Calculated properties

vdW-DF-cx predicts that ordered SnSe0.5Te0.5 (R-3m) has an atomic volume of 30 Å3/atom.
In the lab, NiAl (Pm-3m) shows a = 2.887 Å (298 K) and a density of 5.86 g/cm³. r²SCAN gives B2 NiAl (Pm-3m) a lattice parameter a of 2.862 Å, a D_calc of 6.072 g cm⁻³, a mean nearest-neighbour (NN) spacing of 2.478 Å, a shortest bond length from Al to its first coordination sphere of 2.478 Å and a distance from aluminum to the furthest atom in its first coordination sphere of 2.478 Å.
GGA-PBEsol predicts that ordered Sn0.4Ge0.3Si0.3 (Imm2) (-1.5% axial strain in the [001] direction) (remark: doubtful) has a density of states N(E) averaged over approximately EF ± 0.2 eV of 0.078 states/eV per atom.
When NiSi2 (Fm-3m) is measured, the volume is 13.17 Å³/atom (diffraction). r²SCAN predicts that fluorite-type NiSi2 has an atomic volume of 13 Å3/atom.
PET-OMat-S+D3(BJ) (machine-learned potential) predicts that WS2 (P63/mmc) ((0001) in-plane biaxial strain of +3.6%, no out-of-plane cell relaxation) has a strain-induced change in total energy of 37.70 meV per atom and a direction-averaged in-plane stress σip (positive for tension) of 8.990 GPa.
PET-OMAD-S (machine-learned potential) gives CaPbTi2O6 (P4mm) (-2.4% uniaxial strain along [110]) an atomic volume of 12 Å3/atom.
PET-OMAD-S (machine-learned potential) predicts that Sc2InAlN4 (P2/m) has a lowest q = 0 optical phonon frequency ν_opt (minus sign if imaginary) of 154.2 cm⁻¹.
GGA-PBEsol predicts that GaNbO4 (C2/m) has a conduction-band effective mass of 1.72 m₀.
PBEsol+SOC gives a sheet of MoSe2 an electron affinity (EA) of 4.0 eV.
GGA-PBEsol predicts that NbMo3N4 (C2/m) has a density of states N(E) averaged over approximately EF ± 0.2 eV of 0.477 states/eV per atom.
In experiments on unstrained CsO2 (I4/mmm), the highest zone-centre phonon is 1136 cm⁻¹ (single crystal, Raman). GGA-PBEsol gives tetragonal CsO2 (under biaxial strain of -2% in the (001) plane) (remark: without LO-TO splitting) a highest optical phonon frequency at Γ of 1190 cm⁻¹.
r²SCAN predicts that YLuAl2O6 (P-3m1) ((10-10) in-plane biaxial strain of +2%, no out-of-plane cell relaxation) has a conduction-band effective mass of 0.39 m₀.
GGA-PBEsol gives Ga2AlP3 (Cm) an atomic volume of 20 Å3/atom.
PET-OMAD-S+D3(BJ) (machine-learned potential) predicts that alpha-NaAlO2 (R-3m) has an atomic volume of 9 Å3/atom.
Measurements on SnO2 (P42/mnm) find a volume of 11.92 Å³/atom (diffraction). GGA-PBEsol predicts that anatase-type SnO2 has an atomic volume of 14 Å3/atom.
GGA-PBE predicts that ordered Sn0.1Si0.4Ge0.5 (I-4m2) has a G_VRH of 48.79 GPa, a VRH Young's modulus of 117.7 GPa, an elastic constant C11 of 139.4 GPa, an elastic constant C12 of 18.23 GPa and an elastic constant C13 of 42.33 GPa.
HSE gives BaSrZr2O6 (Amm2) (+1.2% axial strain in the [001] direction) a theoretical smallest valence-to-conduction band gap at the same k-point of 5.127 eV.
GGA-PBEsol predicts that W2MoO9 (Cmmm) (under biaxial strain of -1% in the (001) plane) has an atomic volume of 15 Å3/atom.
GGA-PBE gives ZrTa2W3C6 (Cm) (-0.8% axial strain in the [010] direction) a distance from carbon to the furthest atom in its first coordination sphere of 2.376 Å and a mean transverse normal strain of 0.257 %.
LDA predicts that a 2D slab of NbWReS6 has an electron affinity (EA) of 4.7 eV.
GGA-PBE predicts that cubic BaFeO3 (Pm-3m) (FM) has a density of states N(E) averaged over approximately EF ± 0.4 eV of 0.263 states/eV per atom, a degree of spin polarisation around EF of -19.11 % and a largest single-site spin moment (m_max) of 2.938 μB.
GGA-PBE predicts that LuScTa2O8 (C2) (remark: without LO-TO splitting) has a highest optical phonon frequency at Γ of 791 cm⁻¹.
r²SCAN gives marcasite-type RuAs2 a G_VRH of 118.5 GPa, a VRH Young's modulus of 285.9 GPa, a νH of 0.206, an aggregate compressional wave velocity VP of 6.235 km/s and a transverse wave speed cT in a polycrystalline solid of 3.796 km/s.
PET-OMat-S (machine-learned potential) predicts that YGaAlN3 (Imm2) has a ΔEf of -0.9 eV per atom.
GGA-PBE predicts that Mg3AsBi (Cmme) has a lattice parameter a of 8.421 Å, a lattice constant b of 9.897 Å, a c-axis lattice parameter of 6.556 Å, a D_calc of 4.338 g cm⁻³, a mean nearest-neighbour (NN) spacing of 2.734 Å and a shortest bond length from Bi to its first coordination sphere of 2.960 Å.
PBE+D3 gives ordered Mg0.75Zn0.25O (Pm-3m) an atomic volume of 10 Å3/atom.
MACE-MPA-0 (machine-learned potential) predicts that ordered Zr0.5Ti0.5Cu (P4mm) (remark: without LO-TO splitting) has a highest optical phonon frequency at Γ of 225 cm⁻¹.
GGA-PBE gives Sr2RuTiO6 (P4/mmm) a D_calc of 5.685 g cm⁻³, a mean nearest-neighbour (NN) spacing of 2.121 Å, a lattice parameter a of 3.925 Å, a c-axis lattice parameter of 7.965 Å and a mean distance between the titanium site and the 6 closest atoms of 1.960 Å.
When Hf0.5Ti0.5O2 (orthorhombic, Pbcn) is measured, the optical gap is 3.42 eV (film, as deposited, indirect allowed transition, XPS Hf:Ti 0.48:0.52, optical absorption). GGA-PBE predicts that ordered Hf0.5Ti0.5O2 (P-4m2) has a theoretical VBM–CBM gap of 2.4 eV.
LDA gives Ga2AlN3 (P3m1) an atomic volume of 11 Å3/atom.
EAM (force field) gives Co3Pd (Pmm2) an atomic volume of 12 Å3/atom.
GGA-PBEsol predicts that BaSrRuTiO6 (F-43m) (remark: doubtful: it includes the strain energy of another functional's geometry) has a ΔEf of -2.6 eV per atom.